DFT results

Crystal; Space group; System; Method; Remark; Result; lab value
rhombohedral Mg₂Pb₃S₃Se₂; #166; (10-10) biaxial strain, ε = +2%; HSE06 hybrid DFT; -; "calculated direct gap Eg,dir 1.483 eV; strain energy 6.007 meV/atom; mean in-plane stress (negative in compression) 1.968 GPa"; -
monoclinic InGa₂NSb₂; #8; -; DFT-LDA; -; formation energy -0.04 eV atom⁻¹; -
trigonal CsKHfF₆; #149; -; r2SCAN meta-GGA; -; formation energy -3.67 eV atom⁻¹; -
Cs4SSe; R-3m; -; r2SCAN meta-GGA; -; V/N 47.8 Å3/atom; -
monoclinic yttrium digermanate (Y₂Ge₂O₇); #11; -; r2SCAN meta-GGA; -; largest normal-mode wavenumber at the simulation cell's Brillouin-zone center 888.3 cm⁻¹; -
rhombohedral SrAg₂Zn; #166; -; N12; -; formation energy -0.11 eV atom⁻¹; -
tetragonal Ir₂Rh₃Al₅; #123; -; WC; -; density of electronic states g(E) within roughly 0.2 eV on either side of the Fermi level 0.262 states/eV per atom; -
tetragonal Y₅AsSb₄; #139; -; DFT (PBEsol); -; "lattice parameter a 4.282 Å; unit cell dimension c 30.21 Å; mass density 6.035 g/cm³; average distance from each atom to its closest neighbor 2.975 Å"; -
rock-salt TiN; Fm-3m; -2.4% biaxial strain in the (111) plane; HISS; -; V/N 8.9 Å3/atom; unstrained TiN (Fm-3m): volume = 9.51 Å³/atom (diffraction)
triclinic SnPbAuI₇; #1; -; HSE06 hybrid DFT; -; calculated direct gap Eg,dir 1.433 eV; -
hexagonal LaAgCuIn₃; #187; -; DFT-LDA; -; V/N 21.5 Å3/atom; -
orthorhombic W₃MoO₈; #25; -; r2SCAN+D3(BJ); -; V/N 11.4 Å3/atom; -
KAgSnF6; P312; -; DFT (PBEsol); without LO-TO splitting; highest optical phonon frequency at Γ 534 cm⁻¹; -
monoclinic Pb₂Ti₃O₈; #12; (010) biaxial strain, ε = +1%; r2SCAN meta-GGA; -; "lowest optical phonon frequency at Γ (imaginary shown as negative) 70.16 cm⁻¹; ε∞ (isotropic average) 5.499; zero-frequency electronic refractive index (directional average) 2.345"; -
ScGe2SbS5; Cm; -; DFT (PBEsol); doubtful; "ε∞ (isotropic average) 19.65; zero-frequency electronic refractive index (directional average) 4.433"; -
KNa5H4F2; Cmmm; -; r2SCAN meta-GGA; -; "hole eff. mass (directional harmonic avg.) 1.492 m_e; largest normal-mode wavenumber at the simulation cell's Brillouin-zone center 980.1 cm⁻¹; ΔE_mix vs. I4/mmm K₃H₂F and I4/mmm Na₃H₂F 32.58 meV/atom"; -
InGa4Sb5; R3m; at 3 GPa; HSE06 hybrid DFT; -; V/N 28.6 Å3/atom; -
Sc2O2S; P-3m1; -1.5% uniaxial strain along [0001]; GW (G₀W₀@PBEsol); -; calculated VBM–CBM gap 3.98 eV; -
trigonal CdZn₂Se₃; #156; P = 1.5 GPa; HSE06 hybrid DFT; -; "lattice parameter a 4.090 Å; unit cell dimension c 10.11 Å; mass density 5.443 g/cm³; average distance from each atom to its closest neighbor 2.476 Å; shortest Se nearest-neighbour distance 2.441 Å; longest Se–X distance (X = first-shell neighbor) 2.623 Å"; -
tetragonal CsMg₄PAs₂; #123; -; HSE06 hybrid DFT; -; θD^el 273.7 K; -
tetragonal Ag₂InBS₄; #82; -; optB88-vdW; doubtful: it includes the strain energy of another functional's geometry; formation energy -0.45 eV atom⁻¹; -
tetragonal Ti₃CuAl₂; #123; -; MACE-MPA-0 (machine-learned potential); -; formation energy -0.30 eV atom⁻¹; -
orthorhombic B₅N₃PAs; #44; P = 6 GPa; PBE0; -; calculated VBM–CBM gap 1.98 eV; -
monoclinic Sn₃Si₅GeC₃; #8; (001) biaxial strain, ε = -1.5%; r2SCAN meta-GGA; -; "longest C–X distance (X = first-shell neighbor) 2.225 Å; εzz (z normal to the (001) plane) 0.523 %"; -